First-principles data

[PBEsol] 2H-aluminum monophosphide, (11-20) slab, 5.8 Å slab: electron affinity χ = 4.6 eV
[PBE+D3] Mg2PBr [R3m]: calculated smallest direct gap = 0.282 eV
[vdW-DF2] Ga₂AlPAs₂ [P3m1, #156], neutral Ga antisite on the As site (next to 4 Ga), 24-atom supercell, referenced to the pure elements (remark: doubtful: it includes the strain energy of another functional's geometry): defect formation enthalpy ΔH_f = 1.4 eV
[SevenNet-l3i5 (machine-learned potential)] PtCdPb [P4/nmm, #129]: cell volume per atom = 25 A^3/atom
[PW91] defect chalcopyrite cadmium gallium sulfide [I-4, #82] (remark: doubtful: it includes the strain energy of another functional's geometry): formation energy = -0.7 eV atom⁻¹
[PBEsol] K₄SnI₆ [Pbam, #55]: crystallographic density D_x = 3.893 g/cc, mean nearest-neighbour (NN) spacing = 3.327 Å, unit cell dimension a = 9.844 Å, lattice parameter b = 20.04 Å, unit cell dimension c = 4.482 Å, average distance between Sn and its 6 nearest neighbours = 3.170 Å
[AM05] CsCl-type nickel monoaluminide, (110) slab, 8.1 Å slab: DOS within ~0.2 eV of E_F = 0.492 states/eV per atom
[PBE] GeSi2C2Sn [Cm], (010) surface, 7.0 Å film: electron affinity χ = 4.5 eV
[r2SCAN] LiAgO [I4/mmm, #139]: arithmetic mean of the Voigt and Reuss shear moduli = 25.43 GPa, VRH-averaged elastic modulus E = 68.37 GPa, c11 = 118.7 GPa, c12 = 82.44 GPa, c13 = 42.84 GPa, c33 = 100.3 GPa
[LAK] HfTaTiRuO₈ [P-1, #2]: largest atomic spin magnetic moment = 0.859 μ_B
[LDA] SnPbSSe, sheet: electron affinity χ = 3.5 eV
[r²SCAN+D3(BJ)] Mo4S5Se3 [P3m1], As substituting for S (site 3 of 5), 20% As: unit cell dimension a = 3.230 Å, unit cell dimension c = 24.95 Å, ⟨d_NN⟩ (dopant site, 3-fold coordination) = 2.560 Å, atomic volume change ΔΩ/Ω_0 = -0.135 %
[r2SCAN] WZr2TiN4 [P4/mmm]: DOS within ~0.4 eV of E_F = 0.474 states/eV per atom
[r2SCAN] Sn₂SeO₃ [R-3m, #166], substitutional P impurity at the Se site, 1 out of 4: total spin moment m_s of the cell = 0.999 μ_B, largest atomic spin magnetic moment = 0.334 μ_B
[r2SCAN] Sn2SSe [Pmn21], (100) surface, 6.2 Å film (remark: doubtful: it includes the strain energy of another functional's geometry): surface energy γ = 0.4 J m-2
[PBE] WCrGe₂Si₂ [Amm2, #38], substitutional Ga impurity at the Si site (next to 3 Cr, 5 Ge and 2 W), 1 out of 12: DOS within ~0.4 eV of E_F = 0.273 states/eV per atom
[r2SCAN] chalcopyrite magnesium silicon arsenide [I-42d, #122], (110) slab, 4.2 Å slab: calculated E_gap = 1.4 eV; vs expt.: bulk MgSiAs2 (I-42d): band gap 1.83 eV
[PBEsol] Mg₂Zn₃S₅ [R3m, #160], (11-20) slab, 3.9 Å slab: calculated E_gap = 3.1 eV
[EAM (force field)] FeCoPtNi [Pmm2, #25], (110) slab, 6.3 Å slab: surface energy γ = 2.2 J m-2
[HSE06] moly disulfide (MoS₂), sheet: ionisation energy = 6.4 eV
[PBEsol] Ta2NbPC2 [Pm]: cell volume per atom = 14 A^3/atom
[PBEsol] 6R-calcium disilicide [R-3m, #166]: unit cell dimension a = 3.853 Å, unit cell dimension c = 29.85 Å; vs expt.: a = 3.855, c = 30.6 Å (C12)
[PBE] tin monocarbide (SnC) [Pnnm, #58], (001) slab, 3.5 Å slab (remark: doubtful: the gap is so narrow that the bands may be crossed or inverted): calculated E_gap = 0.1 eV
[PBE0] Mg3Zn2O5 [R-3m], neutral Mg vacancy (site 1 of 2), 40-atom cell: calculated energy gap between occupied and unoccupied states = 0.000 eV, largest atomic spin magnetic moment = 0.248 μ_B